Simulation summary

r2SCAN run on Ag2AsS3 in Imm2, biaxially strained by -1.5% in the (100) plane (remark: doubtful: the average over energy may be far from the value at the Fermi level itself, and can even change the other way) finished: average DOS within approximately ±0.2 eV of the Fermi level = 0.514 states/eV per atom
SevenNet-0 (machine-learned potential) run on Rb2Cs2OBr2 in I4/mmm finished: ΔEf = -1.5 eV per atom
GLLB-SC run on ordered GaP0.8Sb0.2 in Imm2 (remark: doubtful) finished: electron effective mass m* = 0.20 m_e
SevenNet-l3i5 (machine-learned potential) run on HgPb3Te4 in Pm (remark: doubtful: it relaxed to a cell whose proportions differ from the given one's by over 8%) finished: ΔEf = -0.2 eV per atom
MS2 run on Cd2Zn2SeTe3 in Pmm2 (remark: doubtful: it includes the strain energy of another functional's geometry) finished: ΔEf = -0.4 eV per atom
r2SCAN run on ordered TaGe0.5Si1.5 in Amm2 finished: total EPC strength λ = 0.294, conduction-electron mean free path at room temperature = 13.57 nm
r2SCAN+D3(BJ) run on BiSb3Se6 in Pm finished: ΔEf = -0.3 eV per atom
WC run on zinc-blende GaAs in F-43m, +2.25% [110]/[001] shear strain finished: computed lowest direct band-gap energy E_dir = 0.316 eV [expt.: unstrained GaAs (zincblende, F-43m): band gap = 1.42 eV (300 K, spectroscopic ellipsometry)]
HSE06 run on CuBaAs2 in Cmcm, biaxially strained by -1% in the (001) plane finished: average DOS within approximately ±0.2 eV of the Fermi level = 0.231 states/eV per atom
PBEsol run on B2 AlRu, biaxially strained by +0.75% in the (110) plane finished: average DOS within approximately ±0.2 eV of the Fermi level = 0.790 states/eV per atom, ⟨vF⟩ = 5.601 10⁵ m/s, strain energy = 1.958 meV per atom, average in-plane stress (tensile positive) = 3.093 GPa
PET-OMat-S (machine-learned potential) run on Sn3GaCo4 in Pmmm finished: ΔEf = 0.1 eV per atom
PET-MAD-S 1.6 (machine-learned potential) run on IrCuIn2 in Pmmm finished: bulk modulus B = 133 GPa